First-principles data

crystal	symmetry	case	measured	theory	result
Ca3As2S6	P-1	-	-	r2SCAN, over all directions	mean electron mass 0.91 electron masses
CrPO₄	Pnma, no. 62	-	-	r²SCAN	bulk modulus 131 GPa
wurtz-stannite CdLi₂GeO₄	-	-	-	HSEsol	energy of formation -1.87 eV per atom
(112̄0)-oriented ZrCaSb₂ surface	P3̄m1, no. 164	-	-	r²SCAN	work function 4.22 eV
CaTi2O4-type Cr₂FeO₄	-	-	Cr2FeO4 (Fddd): band gap = 2.5 eV (single crystal, 10 K, optical conductivity onset from reflectivity)	r2SCAN+U	computed band gap 1.65 eV
AlScO₃ perovskite	Pnma, no. 62	Niᵢ defect	-	the study of a defect (r2SCAN, against HSE06's band edges)	defect's formation energy in mid-gap, under the growth that favours it 5.57 eV; mid-gap cost of interstitial Ni from its element 5.57 eV
Sc3HfN4	Cmmm	-	-	r²SCAN	energy of formation -2.18 eV per atom
W₂RuSe₄	P1̄, no. 2	-	-	r2SCAN+rVV10	volume 21.2 Å³ per atom